According to GGA-PBE, orthorhombic CrNbSe4 in Cmmm, #65 (constrained to the CrNbS4 lattice) has a calculated E_gap of 0.00 eV. At the DFT-LDA level, InGaNAs in R3m (+2% biaxial strain in the (11-20) plane) shows a calculated E_gap of 0.00 eV. Measurements on unstrained S2W (2H, P63/mmc) find a band gap of 1.4 eV (bulk, indirect). According to GW (G0W0@LDA), hexagonal S2W in P63/mmc, #194 (biaxial ε∥ = +1.2%, (0001) plane) has a calculated E_gap of 1.35 eV. At the GGA-PBE level, tetragonal InLa2O6Ti in P4/mmm, #123 shows a calculated E_gap of 0.00 eV. At the HSE06@PBE level, rhombohedral BaClNSr in R3m, #160 (constrained to the BaSrNBr lattice) shows a calculated E_gap of 2.74 eV. At the MS2 level, tetragonal BCTa4 in P4/nbm, #125 shows a calculated E_gap of 0.00 eV. According to DFT-LDA, monoclinic HfSi4W2Zr in Pm, #6 has a calculated E_gap of 0.00 eV. When YNbO4 (monoclinic fergusonite, C2/c) is measured, the band gap is 4.55 eV (powder, UV-vis diffuse reflectance). According to r²SCAN, YNbO4 in Cmmm has a calculated E_gap of 2.72 eV.